Crystal; Space group; Case; Theory; Remark; Result; expt.
monoclinic Sc4AlGaN6; C2; constrained to the Sc4AlInN6 lattice; DFT (PBE); doubtful; electron band mass 0.38 m₀; -
TiGePTe2; -; ultrathin sheet; PBEsol+SOC; -; near-Fermi-level density of states (DOS, window half-width ≈ 0.2 eV) 0.470 states/eV per atom; -
rhombohedral Sn3PtS7Se; R3m; under uniaxial strain of +1% in the [0001] direction, other dimensions fixed; DFT (PBEsol); -; "directionally averaged hole effective mass (harmonic mean) 0.906 m₀; E(ε) − E(0) 0.736 meV per atom; tension-positive uniaxial stress 1.019 GPa"; -
Ti2CO2; I-4m2; -; hybrid DFT (HSE06); -; calculated smallest valence-to-conduction band gap at the same k-point 1.871 eV; -
YScAlN3; P3m1; +1.5% biaxial strain in the (0001) plane; DFT (PBEsol); -; "cell parameter a 3.228 angstrom; unit-cell parameter c 7.651 angstrom; mass per unit volume 4.879 g/cc; ⟨dNN⟩ 2.229 angstrom; minimum distance from N to its nearest neighbors 2.163 angstrom; maximum distance from N to its first-shell neighbors 2.354 angstrom"; -
Sc2MgO4; R3m; at 2.5 GPa; DFT (PBEsol); -; "wavenumber of the lowest-lying optical phonon at the Brillouin zone centre (negative if imaginary) 110.0 cm-1; direction-averaged optical dielectric constant 4.144; long-wavelength index of refraction (isotropic average) 2.036; signed birefringence (nε − nω) -0.062"; -
tetragonal indium(II) sulfide; I4/mcm; +0.75% uniaxial deformation along [110]; SCAN; -; calculated Eg 0.47 eV; unstrained InS (orthorhombic, Pnnm): band gap 1.9 eV
MgZnSiO4; Imma; +2.4% uniaxial strain along [010]; rigid-ion Morse (force field); -; "E(ε) − E(0) 4.237 meV per atom; tension-positive uniaxial stress 5.825 GPa"; -
LaLuO3; P3m1; -; MACE-MPA-0 (machine-learned potential); -; formation energy -3.62 eV per atom; -
rhombohedral manganese metagermanate; R3c; at a pressure of 7.5 GPa; PBEsol+U; not the ground state; net spin moment 1.00 Bohr magnetons per atom; -
orthorhombic TaNbO5; Pmc2_1; (010) biaxial strain, ε∥ = +3%, ε⊥ = 0; DFT (PBE); -; electron band mass 1.02 m₀; -
CuAu-ordered GaInP2; P-4m2; at a pressure of 1.5 GPa; GW (G0W0@PBE); -; calculated smallest valence-to-conduction band gap at the same k-point 1.691 eV; GaInP2 (alloy, F-43m) at ambient pressure: band gap 1.9 eV (295 K)
cubic SrMn3Sn4O12; Im-3; -; PBE+U; -; largest local spin magnetic moment μ_spin 4.620 μB; -
tetragonal CsAsTe2; P4/mbm; -; PET-MAD-S 1.6 (machine-learned potential); -; atomic volume 39.7 Å³ per atom; -
monoclinic Ti2NbMoC4; P2/m; -; DFT (r2SCAN); -; atomic volume 10.5 Å³ per atom; -
rock-salt copper monochloride; -; -; CHGNet 0.3.0 (machine-learned potential); -; "Hill-averaged shear modulus GH 11.46 GPa; Young's modulus (Voigt–Reuss–Hill average) 32.24 GPa; relative energy vs. the wurtzite polymorph 163.5 meV per atom; Poisson's ratio from the Hill-averaged bulk and shear moduli 0.407; polycrystalline longitudinal sound velocity 3.856 km/s; transverse wave speed cT in a polycrystalline solid 1.527 km/s"; "CuCl (F-43m): shear modulus 8.9 GPa, Young's modulus 24.8 GPa; CuCl (zincblende, F-43m): Poisson's ratio 0.396 (Hill average from single-crystal stiffnesses, ultrasonic pulse), longitudinal speed of sound 3.512 km/s (Hill average from single-crystal stiffnesses, ultrasonic pulse), transverse speed of sound 1.456 km/s (Hill average from single-crystal stiffnesses, ultrasonic pulse)"
monoclinic Hf2ZrTi3H6; Pm; -1.2% uniaxial deformation along [001]; DFT (PBE); -; atomic volume 11.3 Å³ per atom; -
rhombohedral InAl3P2As2; R3m; (0001) biaxial strain, ε∥ = -2.25%, ε⊥ = 0; DFT (PBEsol); -; electron band mass 0.32 m₀; -
MgYAuPb; F-43m; -1% biaxial strain in the (001) plane; DFT (PBE); -; average in-plane stress (σxx + σyy)/2 (tensile > 0) -0.571 GPa; -
rhombohedral BaSrO2; R-3m; -; DFT (PBEsol); -; calculated smallest valence-to-conduction band gap at the same k-point 2.474 eV; -
monoclinic Fe3Co2Ni2; Cm; (010) plane strained biaxially by +4.5%; DFT (PBE); -; net spin moment 1.82 Bohr magnetons per atom; -
AuInS2; -; ultrathin sheet; hybrid DFT (HSE06); -; calculated Eg 0.00 eV; -
trigonal VNbN2; P3m1; at a pressure of 10 GPa; DFT (r2SCAN); -; near-Fermi-level density of states (DOS, window half-width ≈ 0.4 eV) 0.535 states/eV per atom; -
MnCo7; P4/mmm; -; DFT (PBEsol); -; "near-Fermi-level density of states (DOS, window half-width ≈ 0.2 eV) 1.464 states/eV per atom; spin polarisation in the vicinity of the Fermi level -21.53 %; largest local spin magnetic moment μ_spin 1.646 μB"; -